First-principles data

Crystal; Space group; System; Theory; Atomic volume [Å^3/atom]; expt.
Co3Al; #225; -; HSE06; 11.9; -
h-BN; P63/mmc; +1% uniaxial strain along [11-20]; r²SCAN+rVV10; 8.8; unstrained BN (P63/mmc): volume 9.04 Å³/atom (diffraction)
RhPt; #166; -; vdW-DF3-opt2; 14.6; -
LiZrSe2; P-3m1; -1.5% uniaxial strain along [0001]; r²SCAN+SOC; 20.0; -
Ta3RhPt2; #123; -; PET-OMat-S (machine-learned potential); 16.2; -
Cu2ZnGeTe4; #121; -; MN15; 27.3; -
MgCu2SnS4; #111; -; r2SCAN; 20.6; -
MnP-type nickel monosilicide; -; (100) in-plane biaxial strain of +1%; HSE06; 11.9; unstrained NiSi (Pnma): volume 12.09 Å³/atom (diffraction)
CaN2Cl2; #12; -; r²SCAN+rVV10; 25.4; -
Y6SbAs3Se2; C2; -; PBEsol; 24.3; -
YSc2InN4; #123; (001) in-plane biaxial strain of +1%; LDA; 12.3; -
Li6NCl3; #164; -; TPSS; 14.3; -